r2SCAN+D4 predicts that MgZn3S4 [P-43m] (remark: without LO-TO splitting) has a highest zone-center phonon frequency of 371 cm⁻¹. HSE06 gives HfV2N [P4/nmm] (remark: without LO-TO splitting) a highest zone-center phonon frequency of 536 cm⁻¹. PBEsol predicts that In3NAs2 [P3m1] (remark: without LO-TO splitting) has a highest zone-center phonon frequency of 508 cm⁻¹. r2SCAN predicts that BaClBr [Pnma] (remark: without LO-TO splitting) has a highest zone-center phonon frequency of 165 cm⁻¹. LDA gives Bi2SnTe [I-42d] (remark: without LO-TO splitting) a highest zone-center phonon frequency of 127 cm⁻¹. In the lab, unstrained MgO (rocksalt, Fm-3m) shows a highest zone-centre phonon of 396 cm⁻¹ (single crystal, 300 K, infrared spectroscopic ellipsometry). r2SCAN predicts that rock-salt magnesium oxide (uniaxially strained by +0.8% along [110]) (remark: without LO-TO splitting) has a highest zone-center phonon frequency of 408 cm⁻¹. PET-OMat-S (machine-learned potential) predicts that orthorhombic palladium monosilicide ((100) in-plane biaxial strain of -3.6%) (remark: without LO-TO splitting) has a highest zone-center phonon frequency of 386 cm⁻¹. PBEsol predicts that SrClBr [R-3m] ((11-20) in-plane biaxial strain of +0.5%) (remark: without LO-TO splitting) has a highest zone-center phonon frequency of 172 cm⁻¹. r2SCAN predicts that CaReF6 [R-3m] (lattice parameters set to SrReF6 values) (remark: without LO-TO splitting) has a highest zone-center phonon frequency of 607 cm⁻¹. PBEsol predicts that Nb2PtPd3 [Pmm2] (remark: without LO-TO splitting) has a highest zone-center phonon frequency of 211 cm⁻¹. r2SCAN+D3(BJ)-ATM predicts that ZnHOF [R3m] (relaxed from R3m) (remark: without LO-TO splitting) has a highest zone-center phonon frequency of 3455 cm⁻¹. r2SCAN gives AuGeAs2 [C2/m] (-0.75% biaxial strain in the (010) plane) (remark: without LO-TO splitting) a highest zone-center phonon frequency of 250 cm⁻¹. PBEsol predicts that Pb2CdSnS4 [R-3m] (remark: without LO-TO splitting) has a highest zone-center phonon frequency of 241 cm⁻¹. r2SCAN gives TiCuPtAl [F-43m] (remark: without LO-TO splitting) a highest zone-center phonon frequency of 288 cm⁻¹. PBEsol predicts that Hf2NbAs [P4/mmm] (remark: without LO-TO splitting) has a highest zone-center phonon frequency of 209 cm⁻¹. PBEsol gives Au2ZnCl4 [I-42m] (remark: without LO-TO splitting) a highest zone-center phonon frequency of 287 cm⁻¹. HSE06 gives CaAuAl [P4/nmm] (remark: without LO-TO splitting) a highest zone-center phonon frequency of 273 cm⁻¹. PBEsol gives TiMoGe2Si2 [Amm2] (remark: without LO-TO splitting) a highest zone-center phonon frequency of 339 cm⁻¹. EAM (force field) gives TiAl3-type TaNi3 (+2.4% (100) biaxial strain, out-of-plane dimension fixed) (remark: without LO-TO splitting) a highest zone-center phonon frequency of 263 cm⁻¹. r2SCAN predicts that Au2Al [Fm-3m] (remark: without LO-TO splitting) has a highest zone-center phonon frequency of 272 cm⁻¹. PBEsol gives FePtMnNi5 [P4/mmm] (remark: without LO-TO splitting) a highest zone-center phonon frequency of 277 cm⁻¹. PET-OMAD-S (machine-learned potential) gives MgCdSTe [R3m] (remark: without LO-TO splitting) a highest zone-center phonon frequency of 272 cm⁻¹. SevenNet-l3i5 (machine-learned potential) predicts that NbRh2Hg [I4/mmm] (+2% (001) biaxial strain, out-of-plane dimension fixed) (remark: doubtful: it relaxed to a cell whose proportions differ from the given one's by over 8%; without LO-TO splitting) has a highest zone-center phonon frequency of 146 cm⁻¹. SOGGA predicts that Ca2PdAu [Fm-3m] (+1% (110) biaxial strain, out-of-plane dimension fixed) (remark: without LO-TO splitting) has a highest zone-center phonon frequency of 216 cm⁻¹.